Simulation summary

r²SCAN run on TiAlC2 (P4/mmm) finished: volume = 10.0 Å³ per atom
MACE-MPA-0 (machine-learned potential) run on Ag₂PbAsI (No. 156), ε_biax = +0.75% in the (0001) plane finished: volume = 29.6 Å³ per atom
r²SCAN run on LiVS2 (P-3m1) (remark: not the ground state) finished: volume = 15.9 Å³ per atom; vs measured: volume = 15.19 Å³/atom (diffraction)
PBE run on MnPd₂Sb (No. 123), spin-polarized, FM finished: volume = 16.9 Å³ per atom; vs measured: MnPd2Sb (Fm-3m): volume = 16.48 Å³/atom (diffraction)
MACE-MPA-0 (machine-learned potential) run on HfZrCrN₃ (No. 156) finished: volume = 10.7 Å³ per atom
MACE-MPA-0 (machine-learned potential) run on PdSn₄ (No. 68) finished: volume = 24.6 Å³ per atom; vs measured: volume = 23.55 Å³/atom (diffraction)
r2SCAN+rVV10 run on In₆Se₇ (No. 11) finished: volume = 25.8 Å³ per atom; vs measured: In6Se7 (P21): volume = 25.55 Å³/atom (diffraction)
PET-OMat-S (machine-learned potential) run on Ru₂Pt (No. 71) finished: volume = 14.4 Å³ per atom
PBE run on α-cristobalite SiO₂ (No. 96) finished: volume = 15.4 Å³ per atom; vs measured: volume = 14.27 Å³/atom (296 K, diffraction)
PBE run on Ti2TaC2Si (P63mc), +0.75% biaxial strain in the (0001) plane finished: volume = 12.4 Å³ per atom
PET-OMAD-S (machine-learned potential) run on ordered Ge₀.₅Si₄.₅C (No. 6), -1% [100] uniaxial strain finished: volume = 16.2 Å³ per atom
r²SCAN run on AlGaN2 (P4/mmm) finished: volume = 8.8 Å³ per atom
r²SCAN run on Zn2SeTe (P3m1) finished: volume = 25.6 Å³ per atom
MACE-MPA-0 (machine-learned potential) run on RuIr (Pm-3m) finished: volume = 14.9 Å³ per atom
LDA run on Li₆CdCl₈ (No. 225) finished: volume = 17.0 Å³ per atom
PBE run on γ-TeO2 (P212121) finished: volume = 16.8 Å³ per atom; vs measured: volume = 15.23 Å³/atom (diffraction)
PBE run on In₅P₂As₂Sb (No. 44) finished: volume = 29.5 Å³ per atom
PBE+U run on CoAl₄O₇ (No. 15) finished: volume = 11.7 Å³ per atom
PBE+D3(BJ) run on Se₂S (No. 5) finished: volume = 23.9 Å³ per atom
Stillinger-Weber (force field) run on CdZnSSe (P3m1), -1% biaxial strain in the (0001) plane finished: volume = 23.1 Å³ per atom
WC run on Ti2CdPb (Pmmm), -0.75% biaxial strain in the (001) plane finished: volume = 19.0 Å³ per atom
PET-OMat-S+D3(BJ) (machine-learned potential) run on ordered MoS₀.₂₅Se₁.₇₅ (No. 156), ε_biax = -0.5% in the (0001) plane finished: volume = 19.3 Å³ per atom
r²SCAN run on Pt₃PdGe₂Si₂ (No. 6), at p = 2 GPa finished: volume = 15.5 Å³ per atom
r²SCAN run on K₂PdCl₄ (No. 123) finished: volume = 29.1 Å³ per atom; vs measured: volume = 28.77 Å³/atom (diffraction)
PET-OMat-S (machine-learned potential) run on ordered Sn₀.₇₅Ge₀.₂₅Te (No. 160), ε_biax = -1.2% in the (10-10) plane finished: volume = 32.0 Å³ per atom
PBEsol run on W₂RhCo₅ (No. 38) finished: volume = 11.7 Å³ per atom
MACE-MPA-0 (machine-learned potential) run on SrO (No. 194), initial structure: wurtzite finished: volume = 21.1 Å³ per atom; vs measured: SrO (Fm-3m): volume = 17.19 Å³/atom (298 K, diffraction)
PBE run on TiSi₂O₆ (No. 21) finished: volume = 16.0 Å³ per atom
MACE-MPA-0 (machine-learned potential) run on FePdNiPt (No. 123) finished: volume = 13.8 Å³ per atom
PET-MAD-S 1.6 (machine-learned potential) run on ordered In₁.₅Ga₀.₅O₃ (No. 146), +2.4% [0001] uniaxial strain finished: volume = 12.0 Å³ per atom
MACE-MPA-0 (machine-learned potential) run on Nb₅CN₄ (No. 187), at p = 6 GPa finished: volume = 10.9 Å³ per atom
r²SCAN run on ordered Ge₀.₂₅Si₀.₇₅O₂ (No. 150), ordered, space group P321, 50% unlike pairs finished: volume = 16.2 Å³ per atom